* fcc Ir: DFT (PBE) cell volume per atom 15 Å³ per atom; vs measured: volume = 14.15 Å³/atom (diffraction)
* ordered Ge0.75Sn0.25 in No. 186: GFN1-xTB (tight binding) (remark: without LO-TO splitting) highest Γ-point phonon frequency 248 cm⁻¹
* CaTi2O5 in Cmcm: HSE06 hybrid DFT theoretical direct band gap 4.666 eV
* Hf2SnGeO8 in Immm: PET-OMAD-S+D3(BJ) (machine-learned potential) cell volume per atom 11 Å³ per atom
* AlYLa2O6 in No. 123: MACE-MPA-0 (machine-learned potential) (remark: without LO-TO splitting) highest Γ-point phonon frequency 795 cm⁻¹
* Mo3ZnLa2O10 in No. 119: DFT (PBE) net magnetization 0.1 μ_B/atom
* zinc-blende InP, +2.4% biaxial strain in the (001) plane: SevenNet-l3i5+D3(BJ) (machine-learned potential) (remark: without LO-TO splitting) highest Γ-point phonon frequency 331 cm⁻¹; vs measured: unstrained InP (zinc blende, F-43m): highest zone-centre phonon = 305 cm⁻¹ (single crystal, 300 K, Raman scattering)
* HfNbO4 in P-4m2: LAK (remark: doubtful: it includes the strain energy of another functional's geometry) heat of formation -3.2 eV/atom
* Cd5S2Se2Te in No. 119, -4.5% uniaxial strain along [001]: Stillinger-Weber (force field) (remark: without LO-TO splitting) highest Γ-point phonon frequency 380 cm⁻¹
* CoCu3 in Cmmm, +3% uniaxial strain along [100]: MEAM (force field) cell volume per atom 12 Å³ per atom
* face-centered cubic Ag: PW91 cell volume per atom 18 Å³ per atom; vs measured: volume = 17.06 Å³/atom (diffraction)
* TaTiGe2Si2 in No. 22, +3% shear strain between [010] and [001]: DFT (PBEsol) theoretical band gap 0.0 eV
* HfS2, sheet: HSEsol theoretical direct band gap 2.931 eV
* BiGd8Sb5 in No. 82: PBE+U lattice constant a 9.386 angstrom, cell length c 9.377 angstrom
* SnTiSr2O6 in No. 123, +6.75% shear strain between [110] and [001]: DFT (PBE) mean nearest-neighbor separation 2.137 angstrom, shortest Sn–neighbor distance in the first coordination shell 2.022 angstrom, distance from tin to the furthest atom in its first coordination sphere 2.065 angstrom
* BaGe2O5 in No. 2: LAK theoretical band gap 3.2 eV
* IrPtGeSi in No. 31, +2% uniaxial strain along [010], other dimensions held: DFT (PBE) density of states within about 0.2 eV of the Fermi energy 0.177 states/eV per atom, E_strained − E_unstrained 6.217 meV/atom, axial stress under uniaxial loading (tensile positive) 6.176 GPa
* alpha-Ta2C in P-3m1, at 5 GPa: DFT (PBEsol) theoretical band gap 0.0 eV; vs measured: Ta2C (P-3m1) at ambient pressure: band gap = 0 eV (a metal, no gap)
* CuPt-ordered GaAlAs2 in R3m: r2SCAN meta-GGA cell volume per atom 23 Å³ per atom
* ZrPbS3 in No. 62, -3.6% biaxial strain in the (010) plane, other dimensions held: DFT (PBE) theoretical band gap 1.2 eV
* ordered Sn0.5Ge0.5 in No. 6, +2.25% shear strain between [010] and [001]: DFT (PBEsol) density of states within about 0.4 eV of the Fermi energy 0.087 states/eV per atom, E_strained − E_unstrained 1.251 meV/atom, σ_shear 0.634 GPa
* RuCoGeSi in No. 99: rev-vdW-DF2 theoretical band gap 0.0 eV
* red lead (Pb3O4), +2% uniaxial strain along [100]: PET-OMAD-S (machine-learned potential) cell volume per atom 19 Å³ per atom; vs measured: unstrained Pb3O4 (P42/mbc): volume = 18.20 Å³/atom (293 K, diffraction)
* In2Cu2SSe3 in No. 5: DFT (PBEsol) (remark: doubtful: it includes the strain energy of another functional's geometry) heat of formation -0.4 eV/atom
* CuPt-ordered InAlP2 in R3m, at 0.5 GPa: HSE06@PBE theoretical band gap 2.0 eV; vs measured: Al0.5In0.5P (alloy, F-43m): smallest direct gap = 2.69 eV (film, 5 K)
* Ge5C3 in No. 6: GFN1-xTB (tight binding) density of states within about 0.2 eV of the Fermi energy 0.024 states/eV per atom
* SnZrSe4, sheet, +1.5% biaxial strain in its plane: HSE06 hybrid DFT (remark: doubtful: the gap is so narrow that the bands may be crossed or inverted) theoretical band gap 0.1 eV
* NaHSeO4 in No. 14, -1.2% uniaxial strain along [001]: DFT-LDA theoretical band gap 3.6 eV
* tetragonal WSi2, -1.5% uniaxial strain along [100]: WC cell volume per atom 13 Å³ per atom; vs measured: unstrained WSi2 (I4/mmm): volume = 13.48 Å³/atom (diffraction)
* RhCo3 in Pm-3m: DFT (PBEsol) (remark: doubtful: it includes the strain energy of another functional's geometry) energy per atom referenced to the Cmmm structure -6.17 meV/atom
* PtHfGe in No. 216, on the lattice of TiPtGe: DFT (PBEsol) Poisson's ratio from the Hill-averaged bulk and shear moduli 0.360, longitudinal wave velocity of the polycrystalline aggregate 4.980 km/s, transverse elastic wave velocity in the polycrystal 2.331 km/s, Debye characteristic temperature from elastic data 302.4 K
* LiYS2O8 in No. 38: MACE-MPA-0 (machine-learned potential) (remark: without LO-TO splitting) highest Γ-point phonon frequency 1130 cm⁻¹